DFT results

According to rev-vdW-DF2, Sc2Ge2S5 (space group P-3m1) has an electron band mass of 0.37 m0.

According to PBE+D3(BJ), Ta<sub>2</sub>WMoS<sub>8</sub> (space group Cm) (+2.4% equibiaxial strain in (001)) has a density of states N(E) averaged over approximately E<sub>F</sub> ± 0.4 eV of 0.411 states/eV per atom, a strain energy of 8.105 meV atom⁻¹ and an average in-plane stress (σ<sub>xx</sub> + σ<sub>yy</sub>)/2 (tensile > 0) of 2.834 GPa.

At the DFT (PBEsol) level, KCrF<sub>3</sub> (potassium chromium trifluoride) (space group I4/mcm) shows a largest local magnetic moment (spin contribution) of 3.173 Bohr magnetons. As measured, KCrF3 (monoclinic perovskite (I112/m), C2/m) has an ordered moment of 3.34 μB (for Cr, 10 K, neutron powder diffraction).

At the DFT (r2SCAN) level, CoPt<sub>2</sub>NiSi<sub>2</sub> (space group R3m) shows a density of states N(E) averaged over approximately E<sub>F</sub> ± 0.2 eV of 0.314 states/eV per atom.

At the DFT-LDA level, CrTiN<sub>2</sub> (space group P4/mmm) (remark: doubtful: it includes the strain energy of another functional's geometry) shows a heat of formation of -1.36 eV atom⁻¹.

According to MACE-MPA-0 (machine-learned potential), ordered NiGe<sub>0.25</sub>Si<sub>0.75</sub> (space group R3) has an atomic volume of 11.7 Å³/atom.

According to HSE06@PBE, W<sub>2</sub>Mo<sub>2</sub>Se<sub>7</sub>Te (space group P3m1) (+3% equibiaxial strain in (0001)) has a theoretical electronic band gap of 0.95 eV.

According to LAK, Hf<sub>2</sub>TiC<sub>3</sub> (space group Immm) (constrained to the Hf<sub>2</sub>ZrC<sub>3</sub> lattice) has a theoretical electronic band gap of 0.00 eV.

At the PW91 level, 3R-copper indium oxide (+2.25% equibiaxial strain in (0001)) shows a lowest optical phonon frequency at Γ (imaginary shown as negative) of 116.1 cm-1.

According to GW (G0W0 from PBE), ordered Si<sub>0.5</sub>Ge<sub>0.5</sub> (space group P3m1) has a theoretical electronic band gap of 0.85 eV. When Si0.5Ge0.5 (alloy, amorphous) is measured, the optical gap is 1.43 eV (film, hydrogenated a-Si,Ge:H, about 50 at.% Ge, magnetron sputtered, Tauc plot).

At the WC level, LaPt2Si2 (space group P4/nmm) shows a density of states N(E) averaged over approximately E<sub>F</sub> ± 0.2 eV of 0.528 states/eV per atom.

At the SevenNet-0+D3(BJ) (machine-learned potential) level, Au<sub>2</sub>S (gold(I) sulfide) (space group Pn-3m) (under 3 GPa) (remark: without LO-TO splitting) shows a top zone-centre optical mode of 415 cm-1.

At the HSE06@PBE level, a sheet of Bi2Te3 shows an ionisation energy of 5.68 eV.

At the DFT (PBE) level, ordered PdGe<sub>0.5</sub>Si<sub>0.5</sub> (space group Pmn2<sub>1</sub>) (+1.5% equibiaxial strain in (001), other strain components zero) shows a density of states N(E) averaged over approximately E<sub>F</sub> ± 0.2 eV of 0.263 states/eV per atom, a strain energy of 6.110 meV atom⁻¹ and an average in-plane stress (σ<sub>xx</sub> + σ<sub>yy</sub>)/2 (tensile > 0) of 3.925 GPa.

At the DFT (r2SCAN) level, Li<sub>2</sub>MgSb (space group P4/mmm) shows an atomic volume of 19.5 Å³/atom.

According to DFT (r2SCAN), Hf<sub>2</sub>Ti<sub>2</sub>AlN<sub>3</sub> (space group P6<sub>3</sub>/mmc) (+1% equibiaxial strain in (0001)) has an atomic volume of 12.6 Å³/atom.

According to DFT (r2SCAN), CSi<sub>3</sub> (space group P-4m2) has a density of states N(E) averaged over approximately E<sub>F</sub> ± 0.2 eV of 0.106 states/eV per atom.

At the DFT (r2SCAN) level, Ca<sub>2</sub>Ni<sub>6</sub>P<sub>5</sub> (space group I4/mmm) (+1.5% uniaxial deformation along [001]) shows a density of states N(E) averaged over approximately E<sub>F</sub> ± 0.4 eV of 0.539 states/eV per atom.

At the DFT (PBEsol) level, NiAg (space group Cmmm) (remark: doubtful) shows a density of states N(E) averaged over approximately E<sub>F</sub> ± 0.2 eV of 1.014 states/eV per atom and a spin polarisation near the Fermi level of -41.79 %.

At the DFT (PBE) level, ZrTaAl<sub>2</sub> (space group P4/mmm) shows a density of states N(E) averaged over approximately E<sub>F</sub> ± 0.2 eV of 0.590 states/eV per atom and a Fermi-surface average of v<sub>F</sub> of 5.319 10⁵ m/s.

At the PET-MAD-S 1.6 (machine-learned potential) level, GaAlAsSb (space group P3m1) (+1.2% uniaxial deformation along [1-100]) shows a lowest optical phonon frequency at Γ (imaginary shown as negative) of 56.21 cm-1.

At the DFT (PBE) level, ordered PbSe<sub>0.5</sub>Te<sub>0.5</sub> (space group R-3m) shows a theoretical electronic band gap of 0.48 eV. Experiment gives PbSe0.5Te0.5 (alloy, Fm-3m) a band gap of 0.3 eV (300 K, optical gap).

According to PBE+U, ordered Mg<sub>0.6</sub>Zn<sub>0.4</sub>O (space group R-3m) (under 4 GPa) has an electron band mass of 0.32 m0.

At the DFT-LDA level, VSnS<sub>4</sub> (space group P2/m) (remark: not the ground state) shows a density of states N(E) averaged over approximately E<sub>F</sub> ± 0.4 eV of 0.538 states/eV per atom and a largest local magnetic moment (spin contribution) of 0.909 Bohr magnetons.